First-principles data

Mg₂Cd₂SeS₃ in P1 by r²SCAN -> lattice constant a 3.934 Å, cell length b 6.589 Å, unit-cell edge length c 7.463 Å, density ρ 3.889 g cm⁻³, average nearest-neighbour interatomic distance 2.495 Å
Ba₃In₂As₃P in C2, at 3 gigapascals by HSE -> lattice constant a 14.08 Å, cell length b 10.91 Å, unit-cell edge length c 7.007 Å, density ρ 5.540 g cm⁻³, average nearest-neighbour interatomic distance 2.778 Å, d_min(In–first shell) 2.548 Å
Mg₂Cd₃HgTe₆ in P3m1 by r²SCAN -> lattice constant a 4.623 Å, unit-cell edge length c 22.56 Å, density ρ 5.377 g cm⁻³, average nearest-neighbour interatomic distance 2.820 Å
χ-WCo₃, uniaxial [0001] strain of -3% by r²SCAN -> lattice constant a 5.082 Å, unit-cell edge length c 3.986 Å, density ρ 13.43 g cm⁻³, average nearest-neighbour interatomic distance 2.463 Å, d_min(W–first shell) 2.500 Å, maximum distance from W to its first-shell neighbors 2.541 Å [lab value: unstrained WCo3 (DO19, P63/mmc): a = 5.12, c = 4.12 Å]
Hf2AlGe2 in C2/m by r²SCAN -> lattice constant a 7.060 Å, cell length b 7.788 Å, unit-cell edge length c 3.826 Å, density ρ 9.953 g cm⁻³, average nearest-neighbour interatomic distance 2.654 Å, mean separation ⟨d⟩ between germanium and its 9 closest neighbors 2.732 Å
HfZrS₃Se in Pm, uniaxial [001] strain of +1% by HSE06+D3 -> lattice constant a 6.100 Å, cell length b 3.664 Å, unit-cell edge length c 6.409 Å, density ρ 5.157 g cm⁻³, average nearest-neighbour interatomic distance 2.559 Å, d_min(S–first shell) 2.527 Å
LiCu₂Si in Fm3̄m, at 10 gigapascals by GGA-PBEsol -> lattice constant a 5.552 Å, density ρ 6.291 g cm⁻³, average nearest-neighbour interatomic distance 2.404 Å, d_min(Li–first shell) 2.404 Å, maximum distance from Li to its first-shell neighbors 2.404 Å, ΔV/V0 -6.941 % [lab value: LiCu2Si (Fm-3m) at ambient pressure: a = 5.776 Å (diffraction)]
Cs₂SrMg₂S₄ in C2/m by HSE -> lattice constant a 16.36 Å, cell length b 4.253 Å, unit-cell edge length c 8.208 Å, density ρ 3.264 g cm⁻³, average nearest-neighbour interatomic distance 2.739 Å, β (conventional cell) 109.1 °
VNi₂Ag in P4/mmm by r²SCAN -> lattice constant a 2.656 Å, unit-cell edge length c 7.230 Å, density ρ 8.992 g cm⁻³, average nearest-neighbour interatomic distance 2.531 Å
Ca10CuAg in I4/mmm, +1.2% biaxial strain in the (110) plane by r²SCAN -> lattice constant a 5.339 Å, unit-cell edge length c 30.99 Å, density ρ 2.151 g cm⁻³, average nearest-neighbour interatomic distance 3.463 Å, d_min(Ag–first shell) 3.184 Å, maximum distance from Ag to its first-shell neighbors 3.184 Å
Sn3Si5GeC3 in Cm, -1.5% biaxial strain in the (001) plane by r²SCAN -> lattice constant a 6.331 Å, cell length b 10.96 Å, unit-cell edge length c 6.511 Å, density ρ 4.700 g cm⁻³, average nearest-neighbour interatomic distance 2.089 Å, d_min(C–first shell) 1.892 Å
Ta₂GaB in Cm by r²SCAN -> lattice constant a 5.480 Å, cell length b 3.162 Å, unit-cell edge length c 7.103 Å, density ρ 12.35 g cm⁻³, average nearest-neighbour interatomic distance 2.369 Å, mean separation ⟨d⟩ between tantalum and its 3 closest neighbors 2.219 Å
AgZnGaS₃ in Cm by HSE -> lattice constant a 12.99 Å, cell length b 3.820 Å, unit-cell edge length c 5.688 Å, density ρ 4.433 g cm⁻³, average nearest-neighbour interatomic distance 2.325 Å, β (conventional cell) 115.9 °
CaIn₂Zn₃ in P4/mmm by r²SCAN -> lattice constant a 3.640 Å, unit-cell edge length c 9.685 Å, density ρ 6.030 g cm⁻³, average nearest-neighbour interatomic distance 2.935 Å, mean separation ⟨d⟩ between indium and its 14 closest neighbors 3.177 Å
Hg₃SeTe₂ in I4̄m2 by r²SCAN -> lattice constant a 4.566 Å, unit-cell edge length c 19.25 Å, density ρ 7.742 g cm⁻³, average nearest-neighbour interatomic distance 2.772 Å, mean separation ⟨d⟩ between mercury and its 4 closest neighbors 2.792 Å
zincblende CoN by r²SCAN -> lattice constant a 4.214 Å, density ρ 6.473 g cm⁻³, average nearest-neighbour interatomic distance 1.825 Å, d_min(N–first shell) 1.825 Å, maximum distance from N to its first-shell neighbors 1.825 Å [lab value: a = 4.28 Å (powder, X-ray diffraction)]
TiTa2Ru3 in P4/mmm by r²SCAN -> lattice constant a 3.067 Å, unit-cell edge length c 9.735 Å, density ρ 12.93 g cm⁻³, average nearest-neighbour interatomic distance 2.694 Å
CrB-type NbB in Cmcm, +1.5% biaxial strain in the (010) plane by r²SCAN -> lattice constant a 3.348 Å, cell length b 8.687 Å, unit-cell edge length c 3.214 Å, density ρ 7.370 g cm⁻³, average nearest-neighbour interatomic distance 2.173 Å, d_min(Nb–first shell) 2.437 Å [lab value: NbB (Cmcm): a = 3.298, b = 8.724, c = 3.166 Å (diffraction, on the paper's own axes); unstrained NbB (δ, orthorhombic, Cmcm): density = 7.57 g/cm³ (theoretical density from lattice)]
BaRuAs in P4/nmm, +2% biaxial strain in the (001) plane by r²SCAN -> lattice constant a 4.283 Å, unit-cell edge length c 9.793 Å, density ρ 5.793 g cm⁻³, average nearest-neighbour interatomic distance 2.773 Å, d_min(Ru–first shell) 2.459 Å, maximum distance from Ru to its first-shell neighbors 2.459 Å
Zr₂ZnN in C2/m by r²SCAN -> lattice constant a 5.679 Å, cell length b 3.277 Å, unit-cell edge length c 7.164 Å, density ρ 6.762 g cm⁻³, average nearest-neighbour interatomic distance 2.428 Å, mean separation ⟨d⟩ between zirconium and its 3 closest neighbors 2.270 Å
KNO3 in R3m by GGA-PBEsol -> lattice constant a 5.429 Å, unit-cell edge length c 9.017 Å, density ρ 2.188 g cm⁻³, average nearest-neighbour interatomic distance 1.567 Å [lab value: a = 5.433, c = 8.825 Å (123 K, diffraction); KNO3 (α, orthorhombic, G0_2, Pnma): density = 2.109 g/cm³]
VMnAl2 in Imm2 by HSE -> lattice constant a 4.130 Å, cell length b 4.137 Å, unit-cell edge length c 5.845 Å, density ρ 5.316 g cm⁻³, average nearest-neighbour interatomic distance 2.528 Å, mean separation ⟨d⟩ between vanadium and its 8 closest neighbors 2.531 Å
BaLaZn₂Si₂ in P3̄m1 by r²SCAN -> lattice constant a 4.271 Å, unit-cell edge length c 9.352 Å, density ρ 5.207 g cm⁻³, average nearest-neighbour interatomic distance 2.775 Å
anticotunnite Li₂O by r²SCAN -> lattice constant a 5.055 Å, cell length b 3.090 Å, unit-cell edge length c 5.813 Å, density ρ 2.186 g cm⁻³, average nearest-neighbour interatomic distance 1.939 Å [lab value: Li2O (Fm-3m): density = 2 g/cm³ (293 K)]